Calculated properties

Compound & Space group & Case & Theory & Remark & Result & experiment \\
\hline
As$_3$BiCa$_3$P$_2$Zn$_6$ & #157 & -0.8% [11$\bar{2}$0] uniaxial strain & PBE & - & total energy per atom referenced to zero strain 0.500 meV/atom; uniaxial stress (+ tensile, − compressive) -0.827 GPa & - \\
BiLiO$_2$ & #166 & - & WC & - & heat of formation -1.40 eV per atom & - \\
MoTaW$_6$ & #10 & (001) plane strained biaxially by -1% & PBEsol & - & mean atomic volume 15.7 Å3/atom & - \\
NbO$_6$Pb$_2$Sc & #25 & (010) plane strained biaxially by -3% & HSE06 & - & calculated smallest direct gap 3.543 eV & unstrained NbO6Pb2Sc (alloy, Pm-3m): band gap = 3.2 eV (optical absorption edge) \\
BCoMn & #69 & - & revPBE & - & electronic density of states near the Fermi level (within about 0.2 eV) 0.800 states/eV per atom; spin polarization near the Fermi level 3.16 %; maximum atom-resolved spin moment 1.307 μB & - \\
CuPt-ordered Ga2PAs & R3m & +0.75% biaxial strain in the (11-20) plane & PBEsol & - & mean atomic volume 21.6 Å3/atom & - \\
HfPtS4 & P2/m & -2.4% biaxial strain in the (100) plane & rev-vdW-DF2 & - & mean atomic volume 19.7 Å3/atom & - \\
Hf$_2$N$_2$O & #15 & - & LDA & doubtful: it includes the strain energy of another functional's geometry & total-energy difference E − E(ordered P2/c) -27.42 meV/atom & - \\
AlPtW$_6$ & #200 & (001)-plane biaxial strain: +1.5%, cell clamped out of plane & PBE & - & mean nearest-neighbour distance 2.580 Å; min. W–1NN distance 2.476 Å; longest W–neighbour distance in the first coordination sphere 3.114 Å & - \\
21R-CSi & - & - & PET-MAD-S 1.6 (machine-learned potential) & - & mean atomic volume 10.4 Å3/atom & CSi (P3m1): volume = 10.34 Å³/atom (diffraction) \\
Co$_2$Mo$_9$Os$_4$ & #35 & - & PBE & - & mean atomic volume 14.8 Å3/atom & - \\
AuIn$_2$P$_3$ & #156 & - & PBEsol & - & ρ 6.086 g/cm³; mean nearest-neighbour distance 2.469 Å; lattice parameter a 4.089 Å; lattice constant c 9.788 Å; average of the 4 shortest interatomic distances from the Au site 2.414 Å & - \\